Computed values

1. CoVTi$_8$ [P4/m, no. 83]: DFT-r2SCAN volume per atom 16.1 Å³/atom
2. Cu5O2(PO4)2 [P-1]: DFT-HSE06 volume per atom 11.8 Å³/atom [measured: volume = 11.35 Å³/atom (diffraction)]
3. Rh$_3$WAs$_5$ [C2/m, no. 12]: r2SCAN+rVV10 volume per atom 16.6 Å³/atom
4. MgAuInS2 [P21/m]: r2SCAN+rVV10 volume per atom 20.8 Å³/atom
5. RuSrN [P4$_2$/mmc, no. 131]: DFT-PBEsol volume per atom 17.7 Å³/atom
6. MgInSi [P21/c]: DFT-r2SCAN volume per atom 22.1 Å³/atom
7. SrNaP [Pnma, no. 62]: DFT-r2SCAN volume per atom 25.4 Å³/atom
8. MnW$_6$Nb$_2$ [P$\bar{3}$m1, no. 164]: DFT-r2SCAN volume per atom 15.9 Å³/atom
9. CoBr$_2$ [P$\bar{3}$m1, no. 164]: r2SCAN+rVV10 volume per atom 24.2 Å³/atom
10. In$_4$C [Pmma, no. 51]: DFT-r2SCAN volume per atom 23.4 Å³/atom
11. RhMnP [Pnma, no. 62]: DFT-r2SCAN volume per atom 13.4 Å³/atom
12. Fe$_5$Si$_3$ [I4/mcm, no. 140]: DFT-PBEsol volume per atom 10.9 Å³/atom [measured: Fe5Si3 (P63/mcm): volume = 11.58 Å³/atom (diffraction)]
13. Cu$_{19}$Pt$_{13}$ [Fm$\bar{3}$m, no. 225]: DFT-r2SCAN volume per atom 13.1 Å³/atom
14. Ta2VN5 [P21/m]: DFT-r2SCAN volume per atom 12.1 Å³/atom
15. Ga$_2$AgPd [Pmc2$_1$, no. 26]: DFT-r2SCAN volume per atom 16.5 Å³/atom
16. MgMnZr2O5N [P31m]: r2SCAN+U volume per atom 11.5 Å³/atom